Calculated properties

With HSE06, we obtain for Sr2WAlO6 (Fm-3m, cubic) an average volume per atom of 11.5 Å^3/atom.
Calculations on wurtzite CdSe (P63mc) (+2% biaxial strain in the (10-10) plane, other dimensions held) with HSEsol yield a computed band-gap energy of 1.33 eV. Experimentally, unstrained CdSe (hexagonal, P63mc) has a band gap of 1.7 eV.
With LDA, we obtain for MgCd4Se5 (I-4m2, tetragonal) a computed band-gap energy of 0.72 eV.
Calculations on RuCu2 (Immm) with r²SCAN yield an electron-phonon coupling strength λ of 0.466 and an electron mean free path (EMFP) at 300 K of 5.043 nm.
Calculations on InGa3Sb4 (Amm2, orthorhombic) with MS-B86bl yield a computed band-gap energy of 0.00 eV. As measured, Ga0.75In0.25Sb (alloy, F-43m) has a band gap of 0.5 eV (polycrystal, 300 K, electrical and optical).
Calculations on Hf2CrMn3 (R-3m) (-1.5% uniaxial strain along [1-100]) with r²SCAN (remark: doubtful) yield an average lateral strain of 0.166 %.
Calculations on AgAuIn4 (P4/mmm) (on the lattice of NiAuIn4) with r²SCAN yield a ρλ along the c-axis of 10.16 10⁻¹⁶ Ω m².
Calculations on MgYPdAu (F-43m, cubic) with LDA yield a formation energy per atom of -0.80 eV atom⁻¹.
With SevenNet-0 (machine-learned potential), we obtain for WSiC2 (Pmc21, orthorhombic) an average volume per atom of 10.9 Å^3/atom.
Calculations on MnPd3 (R-3m) with LDA yield a computed band-gap energy of 0.00 eV.
Calculations on BaY2O4 (barium yttrium oxide) (Cmcm, orthorhombic) (on the lattice of BaLa2O4) with HSEsol yield a computed band-gap energy of 4.49 eV.
Calculations on InSn (Pm-3m, cubic) with PBEsol yield a near-Fermi-level density of states (DOS, window half-width ≈ 0.2 eV) of 0.535 states/eV per atom, an average band velocity magnitude at E_F of 13.00 10⁵ m/s, an elastic constant C11 of 39.47 GPa, an elastic constant C12 of 54.18 GPa and an elastic constant C44 of 10.77 GPa.
Calculations on spinel zirconium(IV) nitride with r²SCAN yield a maximum phonon frequency at Γ (simulation cell) of 785.0 cm^-1.
With r²SCAN, we obtain for FeCo4Zn3 (P4/mmm, tetragonal) a near-Fermi-level density of states (DOS, window half-width ≈ 0.2 eV) of 0.689 states/eV per atom, a spin polarisation of the electronic states near the Fermi level of -52.89 % and a highest spin magnetic moment among all atomic sites of 3.005 μB.
With MACE-MPA-0 (machine-learned potential), we obtain for Ta6AlGe (Pm-3, cubic) (remark: without LO-TO splitting) an ω_max(Γ) of 174 cm^-1.
Calculations on MgSc2GeO6 (R3, rhombohedral) (on the lattice of MgSc2SnO6) with GW (G0W0@HSE06) yield a computed lowest direct bandgap of 6.513 eV.
With PBEsol, we obtain for Ag2InBO4 (I-4, tetragonal) (remark: doubtful: the cell is unstable against strain in DFT) an elastic constant C11 of 148.7 GPa, an elastic constant C12 of 139.1 GPa, an elastic constant C13 of 122.9 GPa, an elastic constant C33 of 153.1 GPa and an elastic constant C44 of -268.6 GPa.
Calculations on GdCuMnGe2 (I-4m2) (-1.2% biaxial strain in the (100) plane) with r²SCAN yield an average volume per atom of 17.3 Å^3/atom.
Calculations on SrPdCu2 (R-3m) (on the lattice of SrAgCu2) with HSE06 yield a computed band-gap energy of 0.00 eV.
Calculations on LiFeTi2O6 (R3, rhombohedral) with HSE06 (remark: not the ground state) yield a cell length a of 5.020 Å, a c lattice constant of 13.75 Å, a calculated density of 4.223 g/cm^3 and a mean NN distance of 1.887 Å.
Calculations on RbK4CuO2Se (P4/mmm, tetragonal) with PBEsol (remark: doubtful) yield a mean electronic dielectric constant ε_∞ of 3.347 and a long-wavelength index of refraction (isotropic average) of 1.829.
With r²SCAN, we obtain for LiNa2BiBr6 (R3, rhombohedral) an electron effective mass m* of 1.11 m0.
With evGW0@r2SCAN, we obtain for CdZn2S3 (I-4m2) (+3% biaxial strain in the (001) plane, other dimensions held) a computed band-gap energy of 2.85 eV.
With HSE06, we obtain for AlGa2Ge (P4/mmm, tetragonal) a wavenumber of the lowest-lying optical phonon at the Brillouin zone centre (negative if imaginary) of -32.50 cm^-1.
Calculations on zincblende gallium phosphide with PET-OMAD-S (machine-learned potential) (remark: without LO-TO splitting) yield an ω_max(Γ) of 348 cm^-1. Experimentally, it has a highest zone-centre phonon of 367.3 cm⁻¹ (zinc blende, 300 K, Raman scattering).
With PBEsol, we obtain for CuPt-type InAlP2 (-2% biaxial strain in the (0001) plane) a wavenumber of the lowest-lying optical phonon at the Brillouin zone centre (negative if imaginary) of 71.19 cm^-1, an orientation-averaged phonon thermal conductivity at 300 K of 35.27 W/m·K, a lattice thermal conductivity perpendicular to the c axis at 300 K of 38.35 W/m·K, a c-axis lattice thermal conductivity at 300 K of 29.11 W/m·K and an average κ_L at 300 K (isotopically pure) of 35.39 W/m·K.
Calculations on Sn2TiSiO6 (R3, rhombohedral) with rVV10 (remark: without LO-TO splitting) yield an ω_max(Γ) of 689 cm^-1.
With SG4, we obtain for chalcopyrite cadmium tin arsenide (+3% uniaxial strain along [110]) (remark: without LO-TO splitting) an ω_max(Γ) of 222 cm^-1.
With PBEsol, we obtain for Na2ThAs2 (P-3m1) a computed lowest direct bandgap of 1.482 eV.
Calculations on Zr2TiPt3GeSi2 (Imm2) (+2.25% shear strain between [010] and [001]) with PBEsol yield a computed band-gap energy of 1.11 eV.
Calculations on InAl2AsSb2 (P3m1, trigonal) with MACE-MPA-0 (machine-learned potential) yield a formation energy per atom of -0.17 eV atom⁻¹.
With HSE06, we obtain for La2CuAl3 (Cm, monoclinic) a wavenumber of the lowest-lying optical phonon at the Brillouin zone centre (negative if imaginary) of 74.72 cm^-1.